tetragonal V2Ru3Be (space group P4/mmm, tetragonal) was studied in r2SCAN meta-GGA, where its volume per atom equals 12.5 A^3/atom. tetragonal TaCd8GaSn4Ge2P16 (space group I-4, tetragonal) (NM calculation) was studied in r2SCANh, where its volume per atom equals 24.1 A^3/atom. tetragonal AgMg2GaTe4 (space group I-42m, tetragonal) was studied in HSE06 hybrid DFT, where its volume per atom equals 32.3 A^3/atom. orthorhombic Ti3ZnO (space group Cmcm, orthorhombic) was studied in r2SCAN meta-GGA, where its volume per atom equals 13.4 A^3/atom. hexagonal CeCuGe (space group P63/mmc, hexagonal) was studied in r2SCAN meta-GGA, where its volume per atom equals 21.2 A^3/atom. Experimentally, CeCuGe (P63/mmc) has a volume of 21.28 Å³/atom (diffraction). Within r2SCAN+U, Sr7W16AsO48 (space group P1) is found to have a volume per atom of 14.3 A^3/atom. orthorhombic HgC3N2H6Cl2 (space group Fddd, orthorhombic) was studied in r2SCAN+rVV10, where its volume per atom equals 11.1 A^3/atom. In experiments on it, the volume is 11.42 Å³/atom (123 K, diffraction). Within r2SCAN meta-GGA, monoclinic PuCoSi2 (space group P21/m, monoclinic) is found to have a volume per atom of 16.2 A^3/atom. Within r2SCAN meta-GGA, monoclinic Lu16HfZr15O56 (space group Cm, monoclinic) is found to have a volume per atom of 15.8 A^3/atom. orthorhombic Ba3Pt4Bi4 (space group Immm, orthorhombic) was studied in r2SCAN meta-GGA, where its volume per atom equals 29.4 A^3/atom. rhombohedral TlScS2 (space group R-3m, rhombohedral) was studied in HSE06 hybrid DFT, where its volume per atom equals 23.3 A^3/atom. Within HSE06 hybrid DFT, hexagonal BiTa7O19 (space group P-6c2, hexagonal) is found to have a volume per atom of 12.4 A^3/atom. Measurements on it find a volume of 12.43 Å³/atom (diffraction).